Computed values

We ran MACE-MPA-0 (machine-learned potential) on Zn2Si2P2SbAs in P1 and found that its bulk elastic modulus is 73 GPa.
We ran PBEsol+D3(BJ)-ATM+SOC on tetragonal AgCsPo in P4/nmm (remark: without LO-TO splitting) and found that its highest-frequency Γ mode without LO–TO splitting is 104 cm⁻¹.
We ran revTPSS on orthorhombic zirconium germanate in Cmmm (under biaxial strain of +1.5% in the (001) plane, other dimensions fixed) and found that its calculated energy band gap is 1.47 eV.
We ran PET-OMat-S+D3(BJ) (machine-learned potential) on monoclinic PtS<sub>6</sub>Se<sub>2</sub> in C2/m and found that its maximum phonon frequency at Γ (simulation cell) is 334.2 cm⁻¹.
When CdIn2GeAs4 in I-42m (on the lattice of CdIn2SiAs4) is calculated with HISS+SOC, the calculated energy band gap is 0.91 eV.
When tetragonal InO<sub>4</sub>Sr<sub>2</sub> in I4/mmm is calculated with SevenNet-0 (machine-learned potential), the average volume per atom is 16.1 A^3/atom.
When calcium metagermanate perovskite in Pnma (ε_[001] = -0.5%, uniaxial) is calculated with SevenNet-l3i5 (machine-learned potential), the strain energy is 0.190 meV atom⁻¹ and the uniaxial stress (tension positive) is -1.121 GPa.
We ran DFT (r2SCAN) on trigonal O<sub>6</sub>PbRaS in P312 and found that its minimum optical phonon frequency ω<sub>min</sub> at the Γ point (imaginary modes negative) is 70.41 cm⁻¹, its relative permittivity ε<sub>r</sub> (electronic contribution, averaged over directions) is 3.927 and its direction-averaged n(0) is 1.982.
When tetragonal AuCuHfTi in P4mm is calculated with DFT-PBEsol (remark: doubtful: it relaxed to a cell whose proportions differ from the given one's by over 8%), the average volume per atom is 16.4 A^3/atom.
When L12 InNi<sub>3</sub> (ε_[110] = +2%, uniaxial) is calculated with MACE-MPA-0 (machine-learned potential) (remark: without LO-TO splitting), the highest-frequency Γ mode without LO–TO splitting is 229 cm⁻¹.
When ScAg2GaS4 in I-4 is calculated with r2SCAN+D3(BJ)-ATM, the average volume per atom is 22.6 A^3/atom.
When Pb5SSe4 in C2/m is calculated with PET-MAD-S 1.6 (machine-learned potential), the bulk elastic modulus is 49 GPa.
We ran DFT (r2SCAN) on cubic O<sub>4</sub>PbZn<sub>2</sub> in Fd-3m (remark: without LO-TO splitting) and found that its highest-frequency Γ mode without LO–TO splitting is 620 cm⁻¹.
When tetragonal zinc tungstate in I4<sub>1</sub>/a is calculated with DSH, the calculated energy band gap is 4.91 eV.
We ran DFT (r2SCAN) on LaYAl2 in P4/mmm and found that its electronic density of states near the Fermi level (within about 0.2 eV) is 0.407 states/eV per atom, its direction-averaged ω<sub>p</sub> is 3.648 eV, its in-plane Drude plasma frequency is 3.801 eV, its unscreened plasma frequency along c is 3.322 eV, its directionally averaged resistivity–mean free path product is 22.97 10⁻¹⁶ Ω m² and its in-plane ρ<sub>0</sub> × λ (⊥ c) is 21.23 10⁻¹⁶ Ω m².
When N2S3O in Cc (at 8 GPa) is calculated with MACE-MPA-0+D3(BJ) (machine-learned potential) (remark: doubtful: it relaxed to a cell whose proportions differ from the given one's by over 8%), the average volume per atom is 14.5 A^3/atom.
We ran r2SCAN+D4 on tetragonal zinc indium selenide in P-42m (+2% (001) biaxial strain) and found that its average volume per atom is 27.4 A^3/atom. As measured, unstrained ZnIn2Se4 (I-4) has a volume of 26.60 Å³/atom (diffraction).
When rhombohedral tellurium trioxide in R-3c (-2% (0001) biaxial strain) is calculated with DFT-PBEsol, the calculated direct gap E<sub>g</sub>,dir is 1.363 eV.
When triclinic ordered HgAs<sub>1.25</sub>P<sub>0.75</sub> in P1 is calculated with SOGGA (remark: doubtful: it includes the strain energy of another functional's geometry), the mixing enthalpy with respect to Pna21 HgP<sub>2</sub> and Pna21 HgAs<sub>2</sub> is 24.68 meV atom⁻¹.
When monoclinic BiSbTe<sub>6</sub>Y<sub>2</sub> in Pm is calculated with hybrid DFT (HSE06), the calculated energy band gap is 0.96 eV.
We ran MACE-MPA-0 (machine-learned potential) on trigonal CdCsLiO<sub>2</sub> in P3m1 and found that its bulk elastic modulus is 52 GPa.
We ran DFT-PBEsol on CoPt3 in Pm-3m and found that its net spin moment is 0.70 μB/atom. As measured, it has a saturation moment per atom of 0.7 μB.
When Mg3HgO4 in Cmmm is calculated with SevenNet-l3i5 (machine-learned potential), the average volume per atom is 11.2 A^3/atom.
We ran MACE-MPA-0 (machine-learned potential) on TiCu2Al2 in I4/mmm and found that its second-order elastic constant C<sub>11</sub> is 102.7 GPa, its second-order elastic constant C<sub>12</sub> is 106.6 GPa, its second-order elastic constant C<sub>13</sub> is 108.2 GPa, its second-order elastic constant C<sub>33</sub> is 119.7 GPa and its second-order elastic constant C<sub>44</sub> is 82.02 GPa.